Simulation summary

Task: estimate the revTPSS result for Fe$_2$As (diiron arsenide) (space group #129).
Answer: lattice constant a 3.513 Å and lattice constant c 5.955 Å
As measured, Fe2As (P4/nmm) has a = 3.63, c = 5.97 Å (Cu2Sb type).

Q: What does PBE+U give for tetragonal iron telluride (space group #129)?
A: The lattice constant a is 4.423 Å and the lattice constant c is 6.718 Å.
In experiments on it, a = 3.825, c = 6.291 Å (PbO structure).

Task: estimate the PBE+D3 result for CsSmGeSe$_4$ (space group #19).
Answer: volume 30.9 Å³ per atom
In experiments on it, the volume is 31.04 Å³/atom (298 K, diffraction).

Q: What does HSE06, changed by as much as spin-orbit coupling changes the semilocal one give for cubic potassium tantalate (on the r2SCAN structure)?
A: The calculated band gap is 3.43 eV.
Experimentally, it has a band gap of 3.5 eV (n-type).

Task: estimate the PBE result for defect chalcopyrite zinc indium telluride.
Answer: energy of formation -0.38 eV per atom

Task: estimate the RPBE result for PbTaSe2 (space group P-6m2).
Answer: longitudinal speed of sound 3.05 km/s, transverse speed of sound 1.59 km/s and Debye temperature 168 K
Experiment gives it a Debye temperature of 161 K (from the low-temperature heat capacity, on a single crystal).

Task: estimate the PBE0 result for Ta$_2$NiS$_5$ (tantalum nickel sulfide) (space group #63).
Answer: lattice constant a 3.425 Å, lattice constant b 13.803 Å and lattice constant c 15.117 Å
Experimentally, it has a = 3.415, b = 12.146, c = 15.097 Å (orthorhombic, earlier experimental structure determination, on the paper's own axes).

Task: estimate the mTASK result for wulfenite (lead molybdate) (on the r2SCAN structure).
Answer: calculated least direct gap 3.75 eV

Task: estimate the PBE+D3 result for scandium aluminate perovskite (space group #62).
Answer: lattice constant a 5.232 Å, lattice constant b 7.229 Å and lattice constant c 4.933 Å
In experiments on ScAlO3 (Pnma), a = 5.232, b = 7.205, c = 4.937 Å (283 K, diffraction, on the paper's own axes).

Q: What does HSEsol give for LuAu2 (space group I4/mmm)?
A: The volume is 19.4 Å³ per atom.

Task: estimate the PBEsol result for K$_2$CuIn$_3$Se$_6$ (space group #15).
Answer: energy of formation -0.73 eV per atom

Task: estimate the optB86b-vdW result for wolframite-type manganese tungstate.
Answer: bulk modulus 132 GPa
In the lab, MnWO4 (P2/c) shows a bulk modulus of 131 GPa (single crystal, high-pressure single-crystal diffraction of Macavei and Schulz).

Task: estimate the rVV10 result for TlAsS$_2$ (space group #14).
Answer: calculated band gap 1.42 eV
In experiments on it, the band gap is 1.8 eV (lorandite).

Q: What does PBE+D3 give for epsilon-Cu$_3$Sn (space group #63)?
A: The volume is 13.8 Å³ per atom.
As measured, Cu3Sn (Cmcm) has a volume of 14.27 Å³/atom (293 K, diffraction).

Task: estimate the HSE06 result for Cs$_2$HgSe$_2$ (space group #55) (on the r2SCAN+rVV10 structure).
Answer: calculated least direct gap 2.89 eV
When it is measured, the optical gap is 2.9 eV (powder, diffuse reflectance onset).

Task: estimate the SCAN result for HgF (mercurous fluoride) (space group #139).
Answer: volume 18.4 Å³ per atom
Experimentally, it has a volume of 18.25 Å³/atom (diffraction).

Task: estimate the PBE+D3 result for Cr$_2$SiO$_4$ (chromium(II) orthosilicate) (space group #70) (remark: D3 may have made this false).
Answer: energy of formation -2.02 eV per atom

Task: estimate the vdW-DF2 result for α-alumina.
Answer: isotropic shear modulus 138 GPa, isotropic Young's modulus 343 GPa, isotropic Poisson's ratio 0.239, elastic constant C11 435 GPa, elastic constant C12 141 GPa and elastic constant C13 94.8 GPa
Measurements on Al2O3 (R-3c) find a shear modulus of 159.1 GPa (dynamic measurement), a Young's modulus of 390 GPa (99% Al2O3 ceramic), a Poisson's ratio of 0.26 (hexagonal, ceramic), a C11 of 494 GPa (sapphire, single crystal), a C12 of 163.97 GPa (trigonal, single crystal, 300 K) and a C13 of 114 GPa (sapphire, single crystal).

Task: estimate the PET-OMAD, harmonic, on a structure that the potential relaxed and DFT didn't result for anatase titanium dioxide (remark: without LO-TO splitting).
Answer: top optical phonon 614 cm⁻¹
Experiment gives it a highest zone-centre phonon of 639 cm⁻¹ (anatase, powder, Raman).

Q: What does LAK give for H$_4$B$_2$O$_4$ (tetrahydroxydiboron) (space group #14)?
A: The energy of formation is -1.44 eV per atom.
Measurements on H4B2O4 (phase not stated) find a formation enthalpy of -335.6 kcal/mol (single crystal, 298 K, reaction calorimetry).

Q: What does r²SCAN+rVV10 give for B1 lithium bromide?
A: The energy of formation is -1.74 eV per atom.
In experiments on it, the formation enthalpy is -83.9 kcal/mol, or -1.82 eV/atom (NaCl type, 298 K).

Task: estimate the r²SCAN result for YCu (space group #221).
Answer: lattice constant a 3.465 Å
Experiment gives it a = 3.477 Å (300 K).

Task: estimate the revPBE+D3 result for Ba3MgTa2O9 (space group P-3m1) (remark: of the electrons alone, at long wavelengths).
Answer: refractive index 2.13 and birefringence 0.0267

Q: What does LDA give for sulvanite Cu3NbS4 (space group P-43m)?
A: The volume is 19.1 Å³ per atom.
Experiment gives it a volume of 20.80 Å³/atom (294 K, diffraction).